Simulation summary

r2SCAN+rVV10 predicts that Cs2Cd5Te6 in P-4m2 has a volume of 38 Å³ per atom.

HSE06+D3 predicts that AgSbS2 in Fdd2 has a volume of 21 Å³ per atom. In the lab, AgSbS2 (C2/c) shows a volume of 23.17 Å³/atom (diffraction).

r2SCAN gives TiMoSn in P63/mmc a volume of 17 Å³ per atom.

r2SCAN gives CaNi3ZnGe in P-62m a volume of 15 Å³ per atom.

r2SCAN+rVV10 gives K2CaSn in Fm-3m a volume of 36 Å³ per atom.

r2SCAN predicts that PtAu7In2 in Cmmm (ISPIN = 1) has a volume of 18 Å³ per atom.

HSE06 predicts that Li2SiO3 in C2/m has a volume of 7 Å³ per atom. Experiment gives Li2SiO3 (Cmc21) a volume of 9.84 Å³/atom (diffraction).

r2SCAN gives SrInCrO4 in Pnma a volume of 12 Å³ per atom.

r2SCAN predicts that TaFeCo2 in P4/mmm has a volume of 13 Å³ per atom.

r2SCAN predicts that La2ZnCoO6 in R-3 has a volume of 12 Å³ per atom.

r2SCAN gives SrCuSF in Cmcm a volume of 20 Å³ per atom. In experiments on SrCuSF (P4/nmm), the volume is 16.94 Å³/atom (diffraction).

r2SCAN gives BaCaSi in Pnma a volume of 33 Å³ per atom.

PBE gives vacancy-ordered double perovskite Rb2PbCl6 in Fm-3m a volume of 33 Å³ per atom. When it is measured, the volume is 29.43 Å³/atom (diffraction).

r2SCAN predicts that GdTaNb3C5 in R3m has a volume of 12 Å³ per atom.

r2SCAN+rVV10 predicts that ThI2Br2 in Imma has a volume of 36 Å³ per atom.

r2SCAN predicts that YMnIn in P63/mmc has a volume of 23 Å³ per atom.